Computed values

We ran DFT-HSE06 on monoclinic rhodium diarsenide (RhAs2) (P21/c, monoclinic) and found that its calculated smallest direct gap is 0.76 eV and its calculated band gap in the presence of spin-orbit coupling is 0.69 eV. In the lab, it shows an optical gap of 1.15 eV (powder, 298 K, diffuse reflectance).
We ran DFT-r2SCAN on tetragonal Ni2PtGa (P4/mmm, tetragonal) and found that its heat of formation is -0.39 eV per atom.
When monoclinic ZnMo2O7 (P21, monoclinic) is calculated with an optimally tuned hybrid (PBE-based, with a spin-orbit correction), the calculated Eg,dir − Eg,fund (OT hybrid functional) is 0.00 eV.
We ran DFT-r2SCAN on orthorhombic Mn3Zn11 (Cmmm, orthorhombic) and found that its calculated density is 7.56 g/cm3, its decomposition energy (negative if stable) is 2 meV/atom, its atomization energy per atom is 1.93 eV per atom and its N(EF) is 0.34 per eV per atom.
When Ruddlesden-Popper Sr3Cr2O7 is calculated with DFT-HSE06, the net spin moment is 0.00 μ_B/atom.
We ran r²SCAN+rVV10 on tetragonal zinc aluminum selenide (ZnAl2Se4) (I-4, tetragonal) and found that its average volume per atom is 23.8 Å^3/atom. As measured, it has a volume of 23.58 Å³/atom (diffraction).
When the trigonal Bi4As2S3(0001) surface (P-3m1, trigonal) is calculated with r²SCAN+rVV10, the semilocal electron affinity χ = E_vac − EC is 5.29 eV and the IE (semilocal DFT) is 6.03 eV.
We ran r²SCAN, against HSE06's band edges on the silver interstitial (Ag_i) in low clinoenstatite magnesium metasilicate and found that its defect donor level below the conduction band edge is 1.54 eV, its acceptor charge transition level referenced to the VBM is 5.18 eV and its deepest defect energy level (above the VBM or below the CBM, whichever is closer) is 1.54 eV.
When the triclinic Na7Sr8Mn8FeH48(1 0 0) surface (P1, triclinic) is calculated with DFT-r2SCAN, the specific surface energy is 0.39 J/m^2.
We ran DFT-r2SCAN on RbCuIn6 (P4/mmm) and found that its calculated density is 6.44 g/cm3, its decomposition energy (negative if stable) is 31 meV/atom, its atomization energy per atom is 2.53 eV per atom and its N(EF) is 0.31 per eV per atom.
We ran DFT-r2SCAN on the (11-20) surface of SrPt6B4 (P-3m1) and found that its work function φ is 4.57 eV.
When orthorhombic Cu3NbTe2S2 (Cmm2, orthorhombic) is calculated with DFT-r2SCAN, the net spin moment is 0.00 μ_B/atom.
We ran r²SCAN+rVV10 on M-fergusonite samarium niobate and found that its bulk modulus K is 149 GPa.
When CuPt2S4 (Fd-3m) (no spin) is calculated with DFT-HSE06, the heat of formation is -0.37 eV per atom.
When monoclinic Cu2SiS3 (Cc) is calculated with DFT-r2SCAN, the calculated density is 4.00 g/cm3, the decomposition energy (negative if stable) is 6 meV/atom and the atomization energy per atom is 4.10 eV per atom. Experiment gives it a density of 3.63 g/cm³ (low-temperature).
When tetragonal Zn2HfO4 (P4122, tetragonal) is calculated with derived from HSE06, and from the study of self-trapping (r²SCAN, with the carrier's self-interaction removed), with any spin-orbit correction, the calculated separation of the self-trapped hole level from the CBM (any SOC correction included in the gap) is 3.22 eV.
We ran r²SCAN+U with independent particles and r²SCAN+U's gap on cubic TiV2O4 (Fd-3m, cubic) (gap: own, wavelength: 589, thickness: 500) and found that its abs. coeff. (589 nm) is 20.22 per μm, its photovoltaic efficiency limit for an absorber thickness of 500 nm is 29.7 % and its independent-particle electronic dielectric constant is 7.11.
When tetragonal CuNiMnO4 (P4322, tetragonal) is calculated with r²SCAN+U, the maximum on-site magnetic moment is 2.66 Bohr magnetons, the magnetization is 0.66 T and the magnetic energy difference ΔE = E_other − EFM (lowest-energy other order) is 4 meV per magnetic atom.
When a neutral palladium-site vacancy (V_Pd) in tetragonal Pd2Ag (I4/mmm, tetragonal) is calculated with r²SCAN with the RPA's correction, the RPA-corrected E_f(V_Pd) is 1.58 eV.
We ran DFT-r2SCAN on tetragonal barium molybdate and found that its self-trapped electron level depth is 1.95 eV and its energy gain on self-trapping of an excess electron is 0.87 eV.
We ran DFT-HSE06 on rhombohedral yttrium oxyfluoride and found that its calculated band-gap energy is 6.64 eV. Experiment gives it a band gap of 7.2 eV (powder).
We ran the study of doping limits (r²SCAN, against HSE06's band edges) on orthorhombic strontium yttrium oxide (SrY2O4) (Pnma, orthorhombic) and found that its E_CBM − E_pin for n-type doping is 0.34 eV, its p-type pinning level E_pin − E_VBM is 0.78 eV and its min(n-type doping limit below CBM, p-type doping limit above VBM) is 0.34 eV.
We ran DFT-r2SCAN on Sr24Sb7(BO3)8P (P-3m1) and found that its heat of formation is -2.58 eV per atom.
We ran a learned potential on triclinic Ag3TeS (P-1, triclinic) and found that its ΔE from this crystal to the lowest-energy alternative found by structure search (both optimized with a machine-learned interatomic potential) is -29 meV/atom.